Relaxed structures from a DFT study of interstitial Ta in Sb2S3 (Pnma)

They can include metastable forms and reference structures, such as a clean host or a free molecule. Learned potentials proposed many of the starting structures, and made any amorphous part.

A periodic cell (S36Sb24Ta, charge -3), relaxed in r2SCAN+rVV10:
61
Lattice="0 0 -11.2231 0 -11.4668 0 -11.522 0 0" pbc="T T T"
S -3.752 -4.38 -11.042
Sb -9.628 -6.95 -10.629
Sb -1.984 -6.841 -10.577
Sb -5.732 -6.848 -10.534
S -9.605 -1.374 -10.079
S -5.656 -1.357 -10.064
S -1.983 -1.344 -10.077
S -9.589 -9.195 -9.591
S -1.916 -9.187 -9.564
S -5.771 -9.16 -9.491
S -11.516 -6.302 -8.781
S -7.697 -6.286 -8.769
Sb -3.819 -2.729 -8.759
S -3.821 -6.378 -8.71
Sb -0.023 -2.611 -8.672
Sb -7.63 -2.593 -8.649
Sb -3.852 -8.528 -7.444
Sb -11.438 -8.392 -7.373
Sb -7.692 -8.381 -7.41
S -7.566 -0.459 -7.36
S -0.078 -0.473 -7.369
S -3.819 -0.612 -7.301
S -9.587 -3.24 -6.99
S -5.804 -3.515 -6.73
S -1.805 -3.516 -6.717
S -5.753 -7.38 -6.076
S -1.847 -7.355 -6.073
S -9.584 -7.3 -6.03
Sb -5.748 -1.372 -5.589
Sb -1.845 -1.355 -5.616
Sb -9.557 -1.155 -5.596
S -3.879 -10.045 -4.658
S -7.719 -10.063 -4.632
S -0.038 -10.029 -4.615
Sb -8.155 -4.797 -4.619
Sb -3.796 -5.693 -4.47
Sb -11.038 -4.789 -4.538
S -7.802 -2.41 -4.002
S -11.344 -2.399 -3.932
Sb -2.065 -8.63 -3.682
Sb -5.788 -8.821 -3.569
S -3.833 -2.07 -3.641
Sb -9.654 -8.906 -3.434
S -5.553 -5.36 -2.717
S -2.095 -5.349 -2.652
S -9.532 -5.412 -2.632
Ta -3.841 -3.826 -2.116
S -9.594 -10.968 -1.903
S -5.729 -10.85 -1.893
S -1.972 -10.816 -1.878
S -11.504 -8.039 -1.099
S -7.661 -8.038 -1.071
Sb -6.29 -2.346 -1.064
Sb -1.333 -2.257 -1.116
S -3.855 -7.982 -1.006
Sb -9.576 -2.868 -0.959
Sb -7.679 -10.367 -0.212
Sb -0.05 -10.363 -0.201
S -0.015 -4.22 -0.174
Sb -3.805 -10.284 -0.115
S -7.615 -4.251 -0.104

A periodic cell (S36Sb24Ta, charge -4, atomic moments summing to 0.6 μB), relaxed in r2SCAN+rVV10:
61
Lattice="0 0 -11.2231 0 -11.4668 0 -11.522 0 0" pbc="T T T"
Sb -7.734 -10.514 -11.093
Sb -1.918 -6.744 -10.479
Sb -9.62 -6.92 -10.44
Sb -5.687 -6.93 -10.372
S -9.543 -1.498 -10.113
S -5.832 -1.55 -10.071
S -1.898 -1.516 -10.145
S -1.885 -9.232 -9.475
S -9.694 -9.167 -9.315
S -5.688 -9.176 -9.307
Sb -0.033 -2.695 -8.887
Sb -3.758 -2.732 -8.781
Sb -7.673 -2.811 -8.671
S -7.719 -6.317 -8.64
S -3.74 -6.327 -8.636
S -0.054 -6.278 -8.634
S -11.491 -0.564 -7.475
S -7.698 -0.628 -7.473
S -3.821 -0.568 -7.496
Sb -0.056 -8.452 -7.388
Sb -7.672 -8.469 -7.27
Sb -3.751 -8.476 -7.188
S -5.725 -3.473 -6.78
S -9.609 -3.465 -6.666
S -1.916 -3.446 -6.736
S -5.686 -7.186 -6.081
S -9.589 -7.258 -6.019
S -1.937 -7.218 -5.869
Sb -5.754 -1.177 -5.702
Sb -9.617 -1.143 -5.685
Sb -1.936 -1.194 -5.635
S -7.499 -10.214 -5.053
Sb -7.673 -4.645 -4.779
S -3.833 -10.059 -4.694
Sb -11.435 -4.601 -4.683
Sb -3.802 -4.624 -4.668
S -0.007 -10.064 -4.569
S -7.626 -2.274 -4.058
S -3.832 -2.246 -3.966
S -0.018 -2.25 -3.943
Sb -1.965 -8.796 -3.694
Sb -10.067 -8.071 -3.676
Sb -5.281 -7.897 -3.641
S -9.507 -5.066 -3.085
S -5.785 -5.123 -3.071
S -1.898 -5.197 -3.019
Ta -7.628 -9.375 -2.905
S -9.308 -10.912 -1.801
S -2 -10.898 -1.765
S -5.997 -10.883 -1.748
Sb -1.901 -3.229 -1.216
Sb -9.083 -2.53 -1.202
Sb -6.195 -2.618 -1.135
S -11.487 -8.02 -0.954
S -3.913 -7.992 -0.894
S -7.669 -8.06 -0.814
S -7.702 -4.423 -0.196
Sb -3.859 -10.314 -0.095
Sb -0.138 -10.285 -0.088
S -3.686 -4.453 -0.104
S -0.053 -4.391 -0.149

A periodic cell (S36Sb24Ta, charge +3), relaxed in r2SCAN+rVV10 with forces of up to 0.20 eV/Å left:
61
Lattice="0 0 -11.2231 0 -11.4668 0 -11.522 0 0" pbc="T T T"
Sb -7.558 -10.308 -11.148
Sb -0.096 -10.249 -11.132
Sb -9.565 -6.945 -10.457
Sb -5.751 -6.963 -10.431
Sb -1.909 -6.885 -10.41
S -5.753 -1.394 -10.302
S -9.423 -1.572 -10.21
S -1.978 -1.389 -10.233
S -5.788 -9.28 -9.507
S -1.886 -9.236 -9.545
S -9.6 -9.16 -9.41
Sb -7.446 -2.903 -9.412
Sb -0.713 -3.373 -9.16
Sb -3.709 -2.818 -9.233
S -3.841 -6.358 -8.722
S -7.635 -6.262 -8.723
S -0.011 -6.255 -8.72
Ta -9.854 -1.547 -7.87
S -3.872 -0.613 -7.376
S -7.877 -0.454 -7.38
S -0.093 -0.21 -7.426
Sb -11.483 -8.272 -7.059
Sb -7.668 -8.278 -7.149
Sb -3.813 -8.309 -6.979
S -9.682 -3.484 -6.644
S -5.845 -3.457 -6.538
S -1.867 -3.391 -6.445
S -9.553 -7.116 -5.896
S -5.732 -7.135 -5.879
S -1.906 -7.096 -5.864
Sb -5.733 -1.152 -5.706
Sb -2.09 -1.068 -5.656
Sb -7.699 -4.482 -4.883
Sb -3.898 -4.514 -4.883
Sb -0.064 -4.503 -4.796
S -7.738 -9.948 -4.609
S 0 -9.872 -4.594
S -3.847 -9.951 -4.511
Sb -9.588 -0.58 -4.43
S -3.892 -2.169 -3.929
S -7.707 -2.231 -3.728
S -11.498 -2.266 -3.627
Sb -5.773 -8.894 -3.189
Sb -1.952 -8.85 -3.181
Sb -9.601 -8.794 -3.218
S -5.786 -5.096 -3.112
S -1.977 -5.092 -3.075
S -9.602 -5.217 -3.009
S -9.605 -11.072 -2.033
S -5.773 -10.972 -1.782
S -1.887 -10.948 -1.769
Sb -9.617 -3.176 -1.669
Sb -5.715 -3.051 -1.61
Sb -1.958 -3.039 -1.582
S -3.847 -8.068 -1.089
S -11.475 -8.06 -1.023
S -7.707 -8.077 -1.02
S -7.553 -4.32 -0.355
S -3.826 -4.266 -0.314
S -0.089 -4.248 -0.31
Sb -3.815 -10.336 -0.077

A periodic cell (S36Sb24Ta, charge +3), relaxed in r2SCAN+rVV10 with forces of up to 0.25 eV/Å left:
61
Lattice="0 0 -11.2231 0 -11.4668 0 -11.522 0 0" pbc="T T T"
Sb -9.646 -7.04 -10.618
Sb -5.795 -6.98 -10.514
Sb -1.986 -6.958 -10.412
S -9.596 -1.476 -10.028
S -5.589 -1.176 -10.034
S -2.185 -1.138 -10.043
S -9.651 -9.357 -9.692
S -5.862 -9.374 -9.616
S -1.972 -9.384 -9.57
Ta -3.927 -10.836 -9.192
Sb -3.85 -2.715 -9.146
S -3.894 -6.463 -8.751
S -7.698 -6.417 -8.846
S -0.068 -6.343 -8.806
Sb -7.735 -2.519 -8.664
Sb -11.473 -2.459 -8.642
S -7.632 -0.47 -7.262
Sb -3.634 -8.542 -7.21
Sb -7.701 -8.407 -7.228
S -3.84 -0.591 -7.227
S -0.016 -0.424 -7.234
Sb -11.486 -8.214 -7.005
S -9.602 -3.322 -6.816
S -5.741 -3.436 -6.497
S -1.846 -3.425 -6.446
S -5.7 -7.391 -6.106
S -9.463 -7.127 -5.976
S -1.434 -6.878 -5.568
Sb -9.569 -1.079 -5.623
Sb -5.848 -1.239 -5.365
Sb -1.721 -1.222 -5.263
Sb -3.798 -4.535 -4.913
Sb -0.028 -4.672 -4.776
S -7.786 -10.036 -4.665
S -3.833 -9.948 -4.7
Sb -7.634 -4.637 -4.693
S -0.001 -9.98 -4.641
S -7.711 -2.309 -3.819
S -3.824 -2.328 -3.78
S -11.466 -2.216 -3.71
Sb -5.806 -8.816 -3.597
Sb -1.887 -8.747 -3.456
Sb -9.615 -8.881 -3.319
S -5.731 -5.225 -3.055
S -9.53 -5.234 -2.961
S -1.869 -5.139 -3.039
S -5.825 -11.017 -2.121
S -1.932 -11.03 -2.098
S -9.642 -11.017 -1.93
Sb -5.756 -3.197 -1.559
Sb -1.774 -3.088 -1.618
Sb -9.533 -3.236 -1.401
S -3.892 -8.025 -1.313
S -7.703 -8.125 -1.093
S -0.071 -8.133 -1.1
Sb -3.886 -10.364 -0.791
Sb -11.492 -10.412 -0.191
S -7.556 -4.276 -0.167
S -11.515 -4.227 -0.215
S -3.785 -4.208 -0.248
Sb -7.785 -10.408 -0.14

A periodic cell (S36Sb24Ta, charge +2, atomic moments summing to 0.6 μB), relaxed in r2SCAN+rVV10 with forces of up to 0.19 eV/Å left:
61
Lattice="0 0 -11.2231 0 -11.4668 0 -11.522 0 0" pbc="T T T"
Sb -9.627 -7.035 -10.608
Sb -5.768 -6.955 -10.492
Sb -1.983 -6.948 -10.44
S -9.607 -1.449 -10.044
S -5.591 -1.242 -10.017
S -2.216 -1.184 -10.038
S -9.641 -9.351 -9.687
S -5.864 -9.372 -9.652
S -1.948 -9.376 -9.514
Ta -3.936 -10.774 -9.216
Sb -3.854 -2.718 -8.971
S -3.887 -6.494 -8.755
S -7.686 -6.401 -8.829
S -0.06 -6.336 -8.807
Sb -7.721 -2.503 -8.708
Sb -11.497 -2.442 -8.672
S -3.847 -0.699 -7.253
S -7.636 -0.472 -7.278
Sb -3.589 -8.627 -7.247
Sb -7.689 -8.399 -7.219
S -0.034 -0.419 -7.247
Sb -11.497 -8.204 -7.014
S -9.615 -3.32 -6.822
S -5.757 -3.461 -6.506
S -1.853 -3.424 -6.451
S -5.678 -7.414 -6.104
S -9.451 -7.128 -5.973
Sb -9.585 -1.105 -5.618
S -1.403 -6.874 -5.533
Sb -5.843 -1.234 -5.421
Sb -1.757 -1.199 -5.297
Sb -3.786 -4.544 -4.891
Sb -0.002 -4.645 -4.769
S -7.774 -10.033 -4.65
S -3.831 -9.98 -4.699
Sb -7.646 -4.643 -4.699
S -0.01 -9.986 -4.639
S -7.723 -2.31 -3.849
S -3.832 -2.325 -3.79
S -11.466 -2.203 -3.736
Sb -5.794 -8.809 -3.626
Sb -1.886 -8.754 -3.467
Sb -9.619 -8.878 -3.308
S -5.751 -5.219 -3.062
S -9.541 -5.231 -2.951
S -1.857 -5.124 -3.04
S -5.808 -11.008 -2.1
S -1.933 -11.026 -2.08
S -9.659 -11.014 -1.932
Sb -1.827 -3.089 -1.576
Sb -5.749 -3.191 -1.539
Sb -9.551 -3.207 -1.418
S -3.876 -7.994 -1.282
S -7.712 -8.123 -1.113
S -0.059 -8.131 -1.098
Sb -3.873 -10.337 -0.775
S -3.795 -4.221 -0.278
Sb -11.482 -10.406 -0.167
Sb -7.761 -10.402 -0.152
S -7.581 -4.26 -0.174
S -11.516 -4.215 -0.215

A periodic cell (S72Sb48Ta, charge +3), relaxed in r2SCAN+rVV10:
121
Lattice="0 11.4668 -11.2231 0 -11.4668 -11.2231 -11.522 0 -11.2231" pbc="T T T"
Sb -11.508 3.225 -29.517
Sb -9.443 -1.281 -27.906
Sb -11.49 -4.569 -27.265
S -7.698 1.471 -27.006
S -7.729 -2.212 -26.288
Sb -9.619 2.565 -25.694
S -9.601 -5.191 -25.483
S -5.773 0.542 -24.287
S -9.614 0.515 -24.221
Sb -9.639 -3.199 -23.915
Sb -5.857 -2.975 -23.689
S -7.675 3.427 -23.452
S -11.507 3.412 -23.442
S -11.42 7.118 -22.89
S -7.736 -4.324 -22.688
S -7.603 7.136 -22.69
Sb -11.445 -10.307 -22.634
Sb -3.993 1.167 -22.639
Sb -7.773 1.171 -22.393
Sb -9.553 4.522 -21.802
S -1.971 -1.539 -21.687
Sb -9.597 -6.918 -21.635
Sb -5.759 4.567 -21.607
S -5.867 -1.499 -21.46
S -9.459 9.97 -21.462
S -9.628 -1.463 -21.39
S -9.632 -9.214 -20.728
S -9.6 2.287 -20.721
S -5.741 2.263 -20.719
Sb -3.338 -3.514 -20.556
S -1.953 2.384 -20.45
Sb -7.655 -2.57 -20.194
Sb -7.673 8.893 -20.183
S -3.858 -6.29 -19.994
Ta -1.901 0.076 -20.047
S -7.695 -6.264 -19.946
S -7.668 5.213 -19.942
S -3.837 5.245 -19.905
S -0.163 -0.372 -18.704
S -3.638 -0.338 -18.711
S -11.505 -0.482 -18.637
S -7.673 -0.526 -18.609
S -7.665 10.936 -18.602
Sb -7.714 -8.268 -18.412
Sb -7.669 3.212 -18.412
Sb -3.873 3.234 -18.294
S -9.617 -3.417 -17.766
S -5.682 -3.431 -17.799
S -9.631 8.02 -17.774
S -1.905 -3.473 -17.73
S -5.733 8.043 -17.747
S -5.784 -7.14 -17.15
S -9.574 -7.104 -17.119
S -1.932 -7.089 -17.123
S -9.598 4.343 -17.131
S -1.927 4.341 -17.088
S -5.812 4.36 -17.106
Sb -9.573 -1.075 -16.992
Sb -5.748 10.386 -16.983
Sb -5.879 -1.285 -16.672
Sb -1.884 -1.252 -16.697
Sb -3.861 -4.556 -16.076
Sb -11.395 -4.564 -16.044
Sb -7.667 -4.562 -15.994
Sb -7.659 6.906 -15.981
Sb -3.925 6.904 -16.038
S -3.863 -9.897 -15.83
S -7.698 1.488 -15.751
S -3.838 1.493 -15.77
S -0.013 1.494 -15.778
S -7.613 -2.208 -15.087
S -3.81 -2.28 -15.037
S -0.013 -2.277 -15.031
S -3.782 9.184 -15.019
Sb -5.82 -8.843 -14.563
Sb -9.534 2.643 -14.503
Sb -1.929 2.585 -14.525
Sb -1.984 -8.814 -14.439
Sb -5.745 2.567 -14.45
S -5.75 -5.194 -14.28
S -1.917 -5.2 -14.284
S -9.533 -5.077 -14.296
S -1.908 6.23 -14.318
S -5.792 6.379 -14.27
Sb -1.896 8.442 -13.308
S -1.922 -10.945 -13.118
S -9.659 0.54 -13.056
S -5.769 0.504 -13.005
S -1.922 0.53 -13.007
Sb -1.922 -3.197 -12.777
Sb -5.709 -3.2 -12.712
Sb -9.466 -2.95 -12.435
S -3.788 -8.006 -12.257
S -7.716 3.418 -12.252
S -0.08 -8.002 -12.206
S -3.877 3.403 -12.235
S -3.898 7.113 -11.64
S -3.796 -4.313 -11.465
S -0.05 -4.318 -11.457
Sb -3.82 1.125 -11.24
Sb -0.029 1.121 -11.237
Sb -7.615 1.167 -11.18
Sb -1.925 4.481 -10.553
Sb -5.779 4.532 -10.521
Sb -1.894 -6.739 -10.446
S -5.72 -1.459 -10.167
S -1.921 -1.44 -10.135
S -1.934 2.245 -9.525
S -5.787 2.269 -9.495
Sb -0.361 7.695 -9.26
Sb -3.816 -2.563 -8.886
Sb -0.015 -2.563 -8.889
S -0.033 5.173 -8.802
S -0.012 -6.226 -8.69
S -3.838 -0.479 -7.408
Sb -3.844 3.179 -7.06
Sb -0.009 3.052 -6.829
S -1.918 -3.41 -6.619
Sb -1.908 -1.171 -5.645
S 0.001 1.577 -4.619
S -0.034 -2.283 -3.795

A periodic cell (S72Sb48Ta, charge +1), relaxed in r2SCAN+rVV10:
121
Lattice="0 11.4668 -11.2231 0 -11.4668 -11.2231 -11.522 0 -11.2231" pbc="T T T"
Ta -10.062 -1.752 -30.271
Sb -9.733 -0.917 -27.543
S -7.646 1.463 -27.016
S -7.859 -2.328 -26.574
S -11.513 -2.295 -26.422
S -9.647 -5.238 -25.661
Sb -9.613 2.569 -25.747
S -9.634 6.251 -25.488
S -5.762 0.541 -24.264
S -9.621 0.527 -24.245
Sb -9.652 -3.282 -24.052
Sb -5.917 -3.192 -24.044
S -7.679 3.457 -23.489
S -7.768 -4.368 -22.765
Sb -7.687 1.183 -22.516
Sb -3.862 1.16 -22.515
Sb -9.619 -6.949 -21.669
Sb -5.743 4.546 -21.706
Sb -9.591 4.553 -21.744
S -5.937 -1.427 -21.458
S -2.13 -1.423 -21.455
S -9.653 -1.462 -21.424
S -9.327 9.893 -21.386
S -9.625 -9.226 -20.698
S -9.602 2.296 -20.75
S -5.767 2.28 -20.731
S -1.922 2.266 -20.714
Sb -7.32 8.693 -20.604
Sb -3.979 -2.616 -20.353
Sb -7.769 -2.577 -20.18
Sb -11.507 -2.566 -20.115
S -11.518 5.142 -19.96
S -7.678 5.183 -19.972
S -3.842 5.205 -19.957
S -7.722 -6.279 -19.929
S -3.855 -6.241 -19.938
S -7.761 10.747 -18.855
S -0.263 -0.294 -18.78
S -3.986 -0.575 -18.652
S -7.771 -0.559 -18.619
Sb -7.687 3.149 -18.468
Sb -7.701 -8.301 -18.416
Sb -3.855 3.187 -18.428
Sb -0.025 3.202 -18.397
S -9.724 7.586 -18.191
S -5.764 7.949 -17.853
S -9.657 -3.484 -17.777
S -5.847 -3.482 -17.817
S -1.976 -3.406 -17.845
S -5.766 -7.195 -17.182
S -1.91 -7.209 -17.18
S -9.617 4.184 -17.162
S -5.79 4.272 -17.182
S -1.957 4.313 -17.158
S -9.613 -7.184 -17.134
Sb -5.996 10.253 -16.99
Sb -9.671 -1.186 -16.872
Sb -5.846 -1.172 -16.904
Sb -2.123 -1.126 -16.925
Sb -7.776 6.793 -16.289
Sb -3.864 -4.577 -16.17
Sb -0.06 -4.612 -16.189
Sb -7.701 -4.589 -16.118
Sb -3.95 6.888 -16.108
S -3.838 -10.047 -15.826
S -7.697 1.406 -15.804
S -3.865 1.456 -15.813
S -0.067 1.524 -15.769
S -3.844 -2.29 -15.164
S -7.693 -2.349 -15.057
S -3.919 9.152 -15.08
Sb -1.929 -8.952 -14.553
Sb -5.729 -8.896 -14.578
Sb -9.614 2.498 -14.54
Sb -5.798 2.528 -14.536
Sb -1.988 2.618 -14.531
S -5.719 -5.242 -14.38
S -1.894 -5.189 -14.404
S -5.921 6.291 -14.409
S -2.005 6.234 -14.286
S -1.938 -10.972 -13.02
Sb -5.659 -3.188 -12.955
Sb -9.587 -3.085 -12.981
S -9.608 0.481 -12.991
S -5.766 0.514 -13.025
S -1.948 0.564 -13.033
Sb -2.066 8.351 -12.979
Sb -1.893 -3.22 -12.801
S -0.009 3.47 -12.276
S -0.012 -8.085 -12.229
S -3.824 -8.029 -12.239
S -7.698 3.42 -12.232
S -3.895 3.48 -12.243
S -7.59 -4.244 -11.652
S 0 -4.365 -11.565
S -3.77 -4.341 -11.613
S -4.017 7.226 -11.604
S -0.034 7.292 -11.616
Sb -7.702 1.149 -11.251
Sb -3.851 1.208 -11.287
Sb -0.019 1.207 -11.296
Sb -0.039 -10.331 -11.229
Sb -1.922 -6.941 -10.484
Sb -5.796 4.533 -10.483
S -5.475 -1.41 -10.36
Sb -1.945 4.617 -10.444
S -1.835 -1.452 -10.206
S -5.775 2.287 -9.462
S -1.933 2.327 -9.509
Sb -0.741 8.137 -9.294
Sb -3.715 -2.556 -8.969
S -0.006 -6.261 -8.714
S -3.85 -0.562 -7.424
S -0.024 -0.557 -7.365
Sb -0.02 3.104 -7.205
Sb -3.85 3.174 -7.243
S -1.944 -3.473 -6.563
Sb -2.067 -1.192 -5.633
Sb -0.063 -4.605 -4.789
S -0.01 1.399 -4.576
S -0.045 -2.342 -3.764

A periodic cell (S72Sb48Ta, charge -1), relaxed in r2SCAN+rVV10:
121
Lattice="0 11.4668 -11.2231 0 -11.4668 -11.2231 -11.522 0 -11.2231" pbc="T T T"
Sb -10.943 2.288 -29.211
Sb -9.566 -1.143 -28.136
Sb -11.521 -4.582 -27.228
S -7.631 1.496 -26.896
S -7.627 -2.3 -26.315
Sb -9.487 2.636 -25.559
S -9.553 -5.186 -25.508
S -9.622 6.225 -25.522
S -9.629 0.54 -24.208
S -5.739 0.493 -24.194
Sb -5.769 -3.221 -24.027
Sb -9.562 -3.14 -24.008
S -7.675 3.427 -23.466
S -11.473 3.485 -23.371
S -11.462 -4.225 -22.78
S -7.671 -4.29 -22.736
S -7.69 7.18 -22.729
Sb -11.451 -10.337 -22.471
Sb -3.897 1.125 -22.483
Sb -7.733 1.199 -22.373
Sb -9.746 -6.902 -21.568
Sb -9.569 4.556 -21.622
Sb -5.615 4.565 -21.552
S -1.918 -1.625 -21.376
S -5.716 -1.497 -21.372
S -9.576 -1.431 -21.364
S -9.646 9.975 -21.371
S -9.582 -9.205 -20.728
S -9.545 2.285 -20.665
S -5.774 2.256 -20.731
S -1.918 1.565 -20.284
Sb -3.862 -2.713 -20.152
Sb -11.497 8.756 -20.152
Sb -7.682 -2.56 -20.103
Sb -11.516 -2.545 -20.12
Sb -7.678 8.91 -20.103
S -7.731 -6.26 -19.863
S -3.851 -6.279 -19.898
S -11.499 5.184 -19.902
S -7.615 5.201 -19.864
S -3.724 5.22 -19.766
Ta -1.916 3.489 -19.148
S -3.824 -0.685 -18.585
S -0.014 -0.686 -18.584
S -7.652 -0.515 -18.613
S -7.708 10.952 -18.61
Sb -11.512 3.176 -18.358
Sb -7.676 -8.253 -18.286
Sb -7.673 3.204 -18.28
Sb -4.417 2.287 -17.986
S -9.606 -3.429 -17.859
S -5.759 8.037 -17.856
S -5.778 -3.464 -17.795
S -1.921 -3.533 -17.762
S -9.586 8.002 -17.793
S -9.608 -7.194 -17.108
S -5.705 -7.162 -17.075
S -1.913 -7.185 -17.124
S -9.648 4.306 -17.079
S -5.747 4.274 -17.106
Sb -5.792 -1.145 -16.912
Sb -1.918 -1.273 -16.774
Sb -9.649 -1.199 -16.802
S -1.921 4.438 -16.848
Sb -5.711 10.266 -16.795
Sb -7.706 -4.57 -16.06
Sb -7.679 6.902 -16.07
Sb -3.821 6.868 -16.087
Sb -3.861 -4.585 -16.013
S -3.814 -10.029 -15.761
S -7.727 1.504 -15.674
S -3.771 1.523 -15.671
S -0.065 1.521 -15.674
S -11.511 -2.279 -15.103
S -7.737 -2.3 -15.093
S -3.851 9.19 -15.104
S -3.843 -2.316 -15.033
S -0.003 -2.314 -15.027
Sb -1.916 3.042 -14.756
Sb -1.917 -8.954 -14.464
Sb -5.693 -8.911 -14.441
Sb -9.666 2.561 -14.448
S -5.814 -5.184 -14.284
S -1.925 -5.233 -14.261
Sb -5.864 2.642 -14.335
S -5.745 6.224 -14.303
S -1.921 6.335 -14.301
S -1.912 -10.977 -12.976
S -9.615 0.503 -12.967
S -5.734 0.547 -12.983
S -1.916 0.635 -12.996
Sb -9.591 -3.218 -12.804
Sb -5.803 -3.138 -12.781
Sb -1.92 -3.147 -12.822
Sb -1.921 8.327 -12.714
S -7.683 3.435 -12.235
S -3.777 -8.044 -12.117
S -0.057 -8.033 -12.1
S -3.881 3.486 -12.149
S -3.902 -4.223 -11.555
S -3.83 7.147 -11.529
S -0.007 7.148 -11.531
Sb -3.75 1.162 -11.285
Sb -0.083 1.158 -11.29
Sb -7.624 1.204 -11.148
Sb -1.915 4.538 -10.456
Sb -1.921 -6.578 -10.351
Sb -5.787 4.567 -10.39
S -1.921 -1.454 -10.163
S -5.783 -1.428 -10.138
S -1.918 2.282 -9.465
S -5.806 2.291 -9.443
Sb -3.843 -2.545 -8.9
S -0.12 -6.241 -8.548
S -3.826 -0.527 -7.372
S -0.013 -0.525 -7.375
Sb -3.837 3.178 -7.135
S -1.919 -3.454 -6.608
Sb -1.922 -1.177 -5.619
Sb -0.037 -4.595 -4.871
S -0.014 1.436 -4.541

A periodic cell (S72Sb48Ta, charge -3), relaxed in r2SCAN+rVV10:
121
Lattice="0 11.4668 -11.2231 0 -11.4668 -11.2231 -11.522 0 -11.2231" pbc="T T T"
Sb -10.973 2.281 -29.145
Sb -9.56 -1.1 -28.154
S -7.642 1.479 -26.831
S -7.603 -2.304 -26.276
S -9.541 -5.182 -25.496
Sb -9.515 2.617 -25.47
S -9.613 6.246 -25.504
S -9.693 0.503 -24.163
S -5.668 0.463 -24.184
Sb -5.742 -3.212 -24.031
Sb -9.545 -3.126 -23.992
S -7.686 3.355 -23.514
S -11.453 -4.237 -22.791
S -11.51 7.123 -22.75
S -7.644 -4.294 -22.733
S -7.694 7.154 -22.711
Sb -3.763 1.082 -22.533
Sb -11.348 -10.268 -22.428
Sb -7.701 1.162 -22.387
Sb -5.488 4.528 -21.59
Sb -9.634 -6.919 -21.52
Sb -9.622 4.546 -21.526
S -1.889 -1.639 -21.355
S -9.564 -1.493 -21.363
S -5.692 -1.529 -21.374
S -9.647 9.907 -21.33
S -5.79 2.231 -20.747
S -9.519 2.238 -20.646
S -9.634 -9.155 -20.535
S -1.901 1.581 -20.269
Sb -3.828 -2.741 -20.175
Sb -7.659 -2.618 -20.117
Sb -11.484 8.71 -20.088
Sb -7.679 8.868 -20.024
S -7.611 5.178 -19.861
S -11.411 5.165 -19.807
S -7.712 -6.208 -19.699
S -3.744 -6.206 -19.748
S -3.817 5.159 -19.733
Ta -1.928 3.511 -19.13
S -3.798 -0.72 -18.582
S -0.003 -0.695 -18.583
S -11.516 -0.591 -18.642
S -7.626 -0.568 -18.643
S -7.705 10.953 -18.606
Sb -7.613 3.075 -18.522
Sb -7.69 -8.264 -18.234
Sb -4.329 2.181 -17.982
S -9.587 -3.468 -17.861
S -5.74 8.037 -17.851
S -5.76 -3.496 -17.786
S -9.582 8.022 -17.778
S -1.916 -3.544 -17.729
S -1.821 -7.201 -17.054
S -5.787 4.217 -17.09
S -9.517 4.251 -17.123
S -9.647 -7.214 -17.04
S -5.698 -7.216 -17.005
Sb -5.775 -1.172 -16.906
Sb -9.603 -1.227 -16.808
S -1.966 4.433 -16.814
Sb -5.644 10.256 -16.767
Sb -1.926 -1.263 -16.737
Sb -3.75 6.868 -16.09
Sb -7.712 -4.596 -16.034
Sb -3.901 -4.6 -16.013
Sb -0.063 -4.593 -16.003
Sb -7.679 6.904 -16.033
S -3.832 -10.088 -15.751
S -7.727 1.342 -15.847
S -3.723 1.404 -15.731
S -0.12 1.5 -15.596
S -11.485 -2.283 -15.136
S -7.726 -2.3 -15.112
S -3.836 9.182 -15.086
S -3.85 -2.32 -15.036
S -0.006 -2.331 -14.991
Sb -9.231 3.067 -14.861
Sb -2.025 2.952 -14.765
Sb -6.316 3.133 -14.79
Sb -1.839 -8.983 -14.678
Sb -5.684 -8.935 -14.445
S -5.817 -5.165 -14.26
S -1.932 -5.238 -14.252
S -5.716 6.223 -14.3
S -1.896 6.344 -14.298
S -1.803 -10.943 -12.96
S -9.496 0.649 -12.882
S -2.056 0.608 -12.939
S -5.84 0.673 -12.931
Sb -1.91 -3.15 -12.808
Sb -9.583 -3.201 -12.741
Sb -5.806 -3.12 -12.709
Sb -1.888 8.331 -12.705
S -3.724 -8.047 -12.064
S -0.003 3.449 -12.105
S -0.004 -7.924 -11.974
S -3.911 3.551 -11.997
S -7.677 3.554 -11.861
S -3.904 -4.252 -11.544
S -3.789 7.143 -11.528
Sb -0.192 1.141 -11.259
Sb -3.953 1.167 -11.302
Sb -7.669 1.12 -11.224
Sb -1.998 4.518 -10.388
Sb -1.81 -6.607 -10.349
S -1.913 -1.519 -10.155
Sb -5.817 4.617 -10.234
S -5.785 -1.5 -10.1
S -1.899 2.292 -9.338
S -5.721 2.403 -9.159
Sb -3.841 -2.598 -8.863
Sb 0 -2.642 -8.919
S -0.198 -6.221 -8.442
S -3.82 -0.545 -7.385
Sb -3.882 3.148 -7.207
Sb -0.049 3.054 -7.077
S -1.893 -3.479 -6.612
Sb -1.825 -1.133 -5.636
Sb -0.015 -4.621 -4.896
S -0.161 1.314 -4.742
